{"compound": "rhombohedral RbCO3", "space_group": "R-3c, no. 167", "system": "biaxially strained by -1.2% in the (11-20) plane", "experiment": "unstrained RbCO3 (P21/c): volume 15.37 Å³/atom (diffraction)", "method": "DFT-PBEsol", "volume [Å³/atom]": 19.8}
{"compound": "monoclinic ordered Cu2ZnSiSe3.5S0.5", "space_group": "Pm, no. 6", "method": "DFT-PBEsol", "formation energy [eV/atom]": -0.41}
{"compound": "monoclinic Ru2Ta2CN", "space_group": "Pm, no. 6", "method": "PET-OMat-S (machine-learned potential)", "shear modulus (Hill average) [GPa]": 86.56, "Young's modulus (Hill average) [GPa]": 229.0, "Poisson's ratio (Hill average)": 0.323, "longitudinal speed of sound in a polycrystal [km/s]": 5.026, "transverse speed of sound in a polycrystal [km/s]": 2.570, "elastic Debye temperature [K]": 369.8}
{"compound": "tetragonal ZnRh2Ti", "space_group": "P4/mmm, no. 123", "method": "DFT-PBEsol", "volume [Å³/atom]": 13.7}
{"compound": "SrTaP2O8", "space_group": "C2/m", "system": "+1% biaxial strain in the (001) plane", "method": "PET-OMAD-S (machine-learned potential)", "volume [Å³/atom]": 13.7}
{"compound": "tetragonal CdNa2SbH", "space_group": "P4/mmm, no. 123", "method": "vdW-DF2", "density of states within about 0.2 eV of the Fermi level [states/eV per atom]": 0.194}
{"compound": "orthorhombic Cd2SrO3", "space_group": "Cmmm, no. 65", "method": "DFT-PBEsol", "lowest optical phonon at the zone centre (negative if imaginary) [cm⁻¹]": -162.4}
{"compound": "ZrTiCu2Si4", "space_group": "P4mm", "method": "DFT-PBEsol", "volume [Å³/atom]": 14.2}
{"compound": "β-InSe", "system": "ε = +1% along [11-20], all other strain components zero", "method": "rVV10", "lowest optical phonon at the zone centre (negative if imaginary) [cm⁻¹]": 15.64}
{"compound": "Mn4BC", "space_group": "I422", "method": "LAK", "density of states within about 0.4 eV of the Fermi level [states/eV per atom]": 1.109}
{"compound": "trigonal CdPb2Se3", "space_group": "P-3m1, no. 164", "method": "DFT (LDA)", "elastic constant C33 [GPa]": 88.74, "elastic constant C44 [GPa]": 34.10, "Poisson's ratio (Hill average)": 0.326, "longitudinal speed of sound in a polycrystal [km/s]": 3.455, "transverse speed of sound in a polycrystal [km/s]": 1.757, "elastic Debye temperature [K]": 199.6}
{"compound": "trigonal Ni9Pt2Mn", "space_group": "P-3m1, no. 164", "method": "PET-OMat-S (machine-learned potential)", "transverse speed of sound in a polycrystal [km/s]": 2.786, "elastic Debye temperature [K]": 406.3}